## anatase TiO2, +1% biaxial strain in the (001) plane
Buckingham (force field) results
mean atomic volume: 11.5 Å³/atom
observed: unstrained TiO2 (I41/amd): volume = 11.36 Å³/atom (diffraction)

## ZrAg2Rb2Se4 (No. 21)
r²SCAN results
mean atomic volume: 30.4 Å³/atom

## C11H17NO3 (No. 1)
r2SCAN+D4 results
remark: doubtful
harmonic mean of the directional hole effective masses: 4.778 m₀

## Al3TiHf4 (No. 69), +4.5% biaxial strain in the (001) plane
r2SCAN+rVV10 results
mean density of states in a window of roughly ±0.2 eV centred on EF: 0.937 states/eV per atom

## Li4Lu (No. 87)
HSE03 results
mean density of states in a window of roughly ±0.2 eV centred on EF: 0.567 states/eV per atom

## SnSeO (P31)
GGA-PBEsol results
harmonic mean of the directional hole effective masses: 1.352 m₀

## AlCo3Pt (No. 44)
GGA-PBEsol results
frequency of the lowest Γ-point optical mode (negative values denote imaginary frequencies): 109.2 cm⁻¹

## Pd3Se4 (No. 12)
GAM results
mean density of states in a window of roughly ±0.2 eV centred on EF: 0.484 states/eV per atom